In experiments on CsMgCl3 (P63/mmc), the band gap is 8.5 eV.
Task: estimate the DD-r²SCANH with spin-orbit coupling result for CsMgCl3 (caesium magnesium chloride) (P63/mmc).
Answer: theoretical band gap 8.87 eV